First-principles data

PdO2F2 (P-1), at 2 GPa; DFT-LDA; volume per atom 11 Å3/atom
ordered Cd0.25Zn0.5Hg0.25S (I-4); HSE06 hybrid DFT; computed VBM–CBM gap 2.1 eV
Co2FePd (P4/nmm); DFT (PBEsol); density of states within about 0.2 eV of the Fermi energy 0.872 states/eV per atom; spin polarization near the Fermi level -64.17 %; largest local magnetic moment (spin contribution) 2.631 Bohr magnetons; orbital moment m_orb of the most strongly magnetic element 0.051 Bohr magnetons; GH 89.85 GPa; E_VRH 236.8 GPa
MgTiIrGa (F-43m); r²SCAN0; computed VBM–CBM gap 2.4 eV
Bi4Ge3O12 (bismuth germanate) (I4/mmm); r²SCAN+D3(BJ); formation enthalpy -1.6 eV per atom
Ba2Au3Sn4As (P-4m2); r2SCAN meta-GGA; a-axis lattice constant 4.969 Å; unit cell dimension c 10.81 Å; density 8.803 g cm⁻³; ⟨dNN⟩ 2.941 Å
Cs3SF (Pm-3m), using the Rb3SF cell parameters; HSE06 hybrid DFT; computed VBM–CBM gap 3.5 eV
Ta5CN4 (R-3m), under 6 GPa pressure; HSE06 hybrid DFT; density of states within about 0.2 eV of the Fermi energy 0.318 states/eV per atom
PbS (P63mc), +2% biaxial strain in the (0001) plane; r²SCAN+rVV10; volume per atom 30 Å3/atom; vs lab value: unstrained PbS (Fm-3m): volume = 25.91 Å³/atom (150 K, diffraction)
PdPt2AgO6 (Cmmm); r2SCAN meta-GGA; longest center-to-vertex distance in the Ag coordination polyhedron 2.542 Å
Mg3Cd2Zn3Se8 (Cm), at 12 GPa; r2SCAN meta-GGA; harmonic mean of the directional hole effective masses 0.459 m_0
BeZnTe2 (Pna2_1); LDA (VWN); computed VBM–CBM gap 1.9 eV
Ag2CrS2F (P-3m1), parallel spins; LDA+U; largest local magnetic moment (spin contribution) 2.995 Bohr magnetons
Li2ScRuO6 (Fm-3m); MACE-MPA-0 (machine-learned potential) (remark: without LO-TO splitting); highest optical phonon frequency at Γ 838 cm⁻¹
RhNi3Cu4 (I4/mmm), under 5 GPa pressure; DFT (PBEsol); volume per atom 11 Å3/atom
Rb2CdTiO4 (I-4); r2SCAN meta-GGA; GH 14.69 GPa; E_VRH 39.96 GPa; C11 102.8 GPa; C12 32.08 GPa; C13 43.21 GPa